formula & symmetry & case & measured & functional & result \\
\hline
Ir2P & Fm-3m & Au substituting for Ir, 1 in 16 & - & GGA-PBE & unit-cell parameter a 5.609 angstrom; average bond length at the dopant site (4 nearest neighbors) 2.532 angstrom; relative change in mean atomic volume 1.022 % \\
dihafnium sulfide & P63/mmc, No. 194 & - & a = 3.37, c = 11.79 Å (X-ray diffraction) & GGA-PBE & unit-cell parameter a 3.386 angstrom; cell length c 11.82 angstrom \\
ordered Sn0.2Si0.8C & R3m, No. 160 & Ga incorporated on the Si sublattice (GaSi) (site 2 of 4), 1-in-12 replacement & - & GGA-PBE & unit-cell parameter a 3.201 angstrom; cell length c 39.75 angstrom; relative change in mean atomic volume 1.012 % \\
ordered Hf0.5Ti0.5NbC2 & C2/m, No. 12 & - & - & GGA-PBEsol & unit-cell parameter a 10.46 angstrom; b 3.149 angstrom; cell length c 5.452 angstrom; crystal density 8.642 g cm⁻³; average nearest-neighbour interatomic distance 2.201 angstrom; β (conventional cell) 99.98 degrees \\
ordered Zr0.5Ti0.5Si2 & Amm2, No. 38 & Sb incorporated on the Si sublattice (SbSi) (site 4 of 4), 1-in-20 replacement & - & GGA-PBEsol & unit-cell parameter a 3.630 angstrom; b 3.625 angstrom; cell length c 14.11 angstrom; average bond length at the dopant site (10 nearest neighbors) 2.829 angstrom; relative change in mean atomic volume 2.247 % \\
Ta3Cu & Pm-3m & - & - & GGA-PBEsol & unit-cell parameter a 4.024 angstrom; crystal density 15.46 g cm⁻³; average nearest-neighbour interatomic distance 2.845 angstrom; shortest interatomic contact 2.845 angstrom \\
B2Nb3 & P4/mbm, No. 127 & - & a = 6.185, c = 3.281 Å (U3Si2 type) & GGA-PBE & unit-cell parameter a 6.212 angstrom; cell length c 3.297 angstrom \\
CaF2HfO2 & R3m, No. 160 & - & - & GGA-PBEsol & unit-cell parameter a 3.668 angstrom; cell length c 18.54 angstrom; crystal density 6.655 g cm⁻³; average nearest-neighbour interatomic distance 2.139 angstrom; average bond length from Ca to its 8 closest atoms 2.390 angstrom \\